When triclinic GeP3SbSiZn2 [P1] is calculated with DFT-HSE06, the average volume per atom is 21.5 Å^3/atom.

We ran DFT-r2SCAN on trigonal GeHInSr [P3m1] and found that its average volume per atom is 21.9 Å^3/atom.

We ran DFT-PBEsol on rhombohedral intermetallic Hf3Cu2Al7 [R-3m] and found that its average volume per atom is 15.9 Å^3/atom.

Experiment gives RuSn2 (I4/mcm) a volume of 19.37 Å³/atom (diffraction). We ran BLYP on RuSn2 [I4/mcm] and found that its average volume per atom is 21.9 Å^3/atom.

When YSc2H3I6 [Cm] is calculated with PET-OMat-S+D3(BJ) (machine-learned potential), the average volume per atom is 23.8 Å^3/atom.

We ran DFT-r2SCAN on monoclinic barium zinc phosphide (BaZnP) [C2/m] and found that its average volume per atom is 27.7 Å^3/atom.

We ran DFT-r2SCAN on tetragonal Br2Cs2F4Pt [I4/mmm] and found that its average volume per atom is 24.2 Å^3/atom.

When trigonal palladium vanadium sulfide (Pd3V2S8) [P-3m1] is calculated with HSE06+D3, the average volume per atom is 23.4 Å^3/atom.

When WPt4 [I4/m] is calculated with EAM (force field), the average volume per atom is 15.7 Å^3/atom.

We ran r²SCAN+D3(BJ) on monoclinic Mo3S2Se6V [Pm] and found that its average volume per atom is 19.6 Å^3/atom.

Experiment gives Si (Ia-3) a volume of 18.26 Å³/atom (diffraction). We ran DFT-PBEsol on Si-III and found that its average volume per atom is 18.0 Å^3/atom.

When tetragonal intermetallic MgYPt2 [P4/mmm] is calculated with PET-MAD-S 1.6 (machine-learned potential) (remark: doubtful: it relaxed to a cell whose proportions differ from the given one's by over 8%), the average volume per atom is 18.6 Å^3/atom.